First-principles data

Calculations on Pb2ZrSnO6 (P4mm) with PET-OMAD-S (machine-learned potential) yield an atomic volume of 14.0 Å3/atom. Calculations on MnFeNi6 (P4/mmm) (+0.5% biaxial strain in the (100) plane) with PET-OMat-S (machine-learned potential) yield an atomic volume of 11.2 Å3/atom. With DFT-PBEsol, we obtain for tausonite (STO) (-3% uniaxial strain along [111]) an atomic volume of 11.7 Å3/atom. In the lab, unstrained SrTiO3 (Pm-3m) shows a volume of 11.91 Å³/atom (diffraction). Calculations on Zr3CN2 (P-3m1, No. 164) (+2.25% uniaxial strain along [1-100]) with DFT-PBEsol yield an atomic volume of 12.3 Å3/atom. With MACE-MPA-0 (machine-learned potential), we obtain for SnSSe (Pc, No. 7) an atomic volume of 31.0 Å3/atom. Calculations on PbSi7C8 (P3m1, No. 156) with PET-MAD-S 1.6 (machine-learned potential) yield an atomic volume of 11.3 Å3/atom. Calculations on gamma titanium aluminide with DFT-PBE yield an atomic volume of 16.2 Å3/atom. With EAM (force field), we obtain for hcp platinum (P63/mmc, No. 194) an atomic volume of 15.1 Å3/atom. As measured, Pt (Fm-3m) has a volume of 15.08 Å³/atom (diffraction).